Calculated properties

SCAN run on PdFeSi4 (R-3m), neutral Pd on the Fe site, 24-site supercell finished: density of states within about 0.4 eV of the Fermi energy = 0.273 states/eV per atom
revPBE run on CdPd2La2 (P4/mbm) finished: density of states within about 0.4 eV of the Fermi energy = 0.643 states/eV per atom
LDA run on Pb3Y5 (P63/mcm) finished: density of states within about 0.4 eV of the Fermi energy = 0.683 states/eV per atom
PBEsol run on alpha-Ta2C, neutral C self-interstitial, 27-atom simulation cell, -1.5% equibiaxial strain parallel to (0001) finished: density of states within about 0.4 eV of the Fermi energy = 0.272 states/eV per atom
r2SCAN run on Ti2TaCo3 (Cm), Nb substituting for Ta (11-fold site), 25% Nb finished: density of states within about 0.4 eV of the Fermi energy = 0.892 states/eV per atom
PBE run on InGaAl2Sb4 (P222) finished: density of states within about 0.4 eV of the Fermi energy = 0.369 states/eV per atom
LDA run on Sn4Cu3Au (C2), neutral Sn on the Au site, 32-site supercell finished: density of states within about 0.4 eV of the Fermi energy = 0.346 states/eV per atom
r2SCAN run on Nb2AsP (Cm), Hf substitutional on Nb (site 5 of 6), 16.7% Hf-doped (remark: doubtful) finished: density of states within about 0.4 eV of the Fermi energy = 0.384 states/eV per atom
PBEsol run on GeSi4C4Sn (R3m), B substitutional on C (site 3 of 4), 25% B-doped finished: density of states within about 0.4 eV of the Fermi energy = 0.133 states/eV per atom
PBEsol+D3 run on SiSn (I-4m2) finished: density of states within about 0.4 eV of the Fermi energy = 0.141 states/eV per atom
SCAN run on NbTa4C5 (R-3m) finished: density of states within about 0.4 eV of the Fermi energy = 0.323 states/eV per atom
r2SCAN+rVV10 run on Mo2WTa (Fm-3m) finished: density of states within about 0.4 eV of the Fermi energy = 0.465 states/eV per atom
PBE+D3(BJ) run on GeSi3C3Sn (P3m1) finished: density of states within about 0.4 eV of the Fermi energy = 0.111 states/eV per atom
PBEsol run on In3NPAs (P3m1) finished: density of states within about 0.4 eV of the Fermi energy = 0.111 states/eV per atom
LDA run on AuNiMn2Sb2 (R3m), neutral Sb on the Au site, 24-site supercell finished: density of states within about 0.4 eV of the Fermi energy = 0.513 states/eV per atom, spin polarization around the Fermi energy = -13.46 %, net spin magnetic moment per cell = 32.48 μB, highest spin moment of any atom = 3.827 μB
PBEsol run on WN (P-3m1), neutral missing N atom, 36-site supercell finished: density of states within about 0.4 eV of the Fermi energy = 0.394 states/eV per atom
PBE run on GaAlSb2 (C222) finished: density of states within about 0.4 eV of the Fermi energy = 0.396 states/eV per atom
GFN1-xTB (tight binding) run on MoTiWS6 (P3m1), As substitutional on S (site 5 of 6), 4.17% As-doped (remark: doubtful: it relaxed to a cell whose proportions differ from the given one's by over 8%) finished: density of states within about 0.4 eV of the Fermi energy = 0.547 states/eV per atom
PBE run on SbNbS4 (P-6m2), W substitutional on Nb, 1 in every 4 substituted finished: density of states within about 0.4 eV of the Fermi energy = 0.482 states/eV per atom
PBEsol run on SnSi3Ge4 (R3m), Al substitutional on Sn, 1 in every 4 substituted finished: density of states within about 0.4 eV of the Fermi energy = 0.082 states/eV per atom
r2SCAN run on CoS2 (Pa-3) finished: density of states within about 0.4 eV of the Fermi energy = 0.334 states/eV per atom, spin polarization around the Fermi energy = 91.16 %, highest spin moment of any atom = 0.940 μB; vs observed: ordered moment = 0.85 μB (for Co, neutron diffraction)
PBE+D3(BJ) run on SnCdGe2Te2 (R3m), neutral Sn on the Te site (next to 3 Cd), 24-site supercell finished: density of states within about 0.4 eV of the Fermi energy = 0.263 states/eV per atom
LDA run on Co4ZrSc (F-43m), neutral Sc on the Co site, 24-site supercell finished: density of states within about 0.4 eV of the Fermi energy = 1.192 states/eV per atom
PBE run on anti-CdI2-type Ti2O, vanadium substitutional on Ti, 5.56% V-doped finished: density of states within about 0.4 eV of the Fermi energy = 0.457 states/eV per atom